Computed values

According to PBE+D3(BJ), InGaAlP₃ (Imm2) (ε_biax = +2% in the (001) plane, all other strains zero) has a theoretical band gap of 1.28 eV.
According to r²SCAN+D3(BJ), TaSnPt2Te8 (P2/m) (-0.75% biaxial strain in the (001) plane) has a theoretical band gap of 0.00 eV.
According to HSE06@PBE, Al₂O₃ (R-3c) (with the lattice vectors of Ga₂O₃) has a theoretical band gap of 5.83 eV. In the lab, unstrained Al2O3 (corundum, R-3c) shows a band gap of 9.1 eV (300 K, normal-incidence specular reflectance).
At the DFT (PBEsol) level, ordered Ge₁.₅Sn₁.₅N₄ (P-6) shows a theoretical band gap of 0.75 eV.
According to PBE0@PBE, ordered Al₀.₅Ga₀.₅N (P3m1) (-1% uniaxial deformation along [1-100]) has a theoretical band gap of 4.62 eV.
According to PBEsol+D3, ZnS (P3m1) (uniaxial strain ∥ [1-100]: +2.4%, transverse dimensions constant) has a theoretical band gap of 2.10 eV. Experimentally, unstrained ZnS (zincblende, F-43m) has a band gap of 3.66 eV (300 K).
According to HSE03, In2Ga2AlSb5 (R3m) (+1.5% biaxial strain in the (0001) plane, other dimensions held) has a theoretical band gap of 0.00 eV.
At the HSE06@PBE level, Pb₂ZrGeN₄ (Cm) ((100) biaxial strain, ε = -2%) shows a theoretical band gap of 2.35 eV.
At the DFT (LDA) level, Fe4Co3Pd (Im-3m) (+1.5% uniaxial strain along [111]) shows a theoretical band gap of 0.00 eV.
At the hybrid DFT (HSE06) level, a sheet of GeBiInTe4 (-1.2% uniaxial strain along a shortest lattice vector) (remark: doubtful: the cells may differ in a second way, such as a distortion that only some of them made, so their differences needn't come from the stated change) shows a theoretical band gap of 0.44 eV.
At the HSE06@PBE level, ordered Zr₀.₅Hf₀.₅O₂ (P4/mmm) (under 5 GPa) shows a theoretical band gap of 5.38 eV.
At the DFT (PBEsol) level, HfTiO2 (P-6) shows a theoretical band gap of 0.00 eV.
At the GW (G0W0 from PBE) level, rock-salt CsBr (Fm-3m) shows a theoretical band gap of 6.90 eV. Experimentally, CsBr (Pm-3m) has a band gap of 7.3 eV.
At the DFT (r2SCAN) level, a sheet of Mo2S3Se shows a theoretical band gap of 1.64 eV.
According to hybrid DFT (HSE06), HfNF (F-43m) (-3.6% uniaxial deformation along [111]) has a theoretical band gap of 5.43 eV.
At the HSE06@PBE level, rock-salt LiBr (Fm-3m) (at 3 GPa) shows a theoretical band gap of 6.61 eV. In experiments on LiBr (rock salt, Fm-3m) at ambient pressure, the band gap is 7.6 eV (mostly low-temperature values).
At the hybrid DFT (HSE06) level, BaAl₂HfO₆ (P4/mmm) shows a theoretical band gap of 3.37 eV.
At the DFT (PBEsol) level, Ta₂O₅ (Cm) ([100], [010] shear strain component = +4.5%) shows a theoretical band gap of 3.04 eV. As measured, unstrained Ta2O5 (phase not stated) has a band gap of 3.9 eV.
According to GLLB-SC, Si₂GeO₆ (C222) (under 20 GPa) has a theoretical band gap of 5.54 eV.
At the WC level, beta-LiAl (Fd-3m) (+3% uniaxial deformation along [001]) shows a theoretical band gap of 0.00 eV. Experimentally, unstrained LiAl (NaTl type, Fd-3m) has a band gap of 0 eV (metallic, no gap).
At the GW (G0W0 from PBE) level, Mg₂ZnO₃ (I4/mmm) shows a theoretical band gap of 4.35 eV.
According to GW (G0W0 from LDA), ordered In₀.₅Ga₀.₅P (P3m1) (ε_biax = +1.6% in the (0001) plane, all other strains zero) has a theoretical band gap of 0.84 eV. In the lab, unstrained In0.5Ga0.5P (alloy, F-43m) shows a band gap of 1.92 eV (298 K, totally disordered alloy, near 1:1 Ga:In).
According to DFT (PBEsol), ordered CsCl₀.₅Br₀.₅ (P4/mmm) ((001) biaxial strain, ε = +2.4%) has a theoretical band gap of 4.56 eV.
At the HSE06@PBE level, WMoS₂Se₂ (P3m1) (+2% uniaxial deformation along [11-20]) shows a theoretical band gap of 1.15 eV. As measured, WMoS2Se2 (alloy, P63/mmc) has an optical gap of 1.74 eV (nanostructure, UV-Vis absorbance).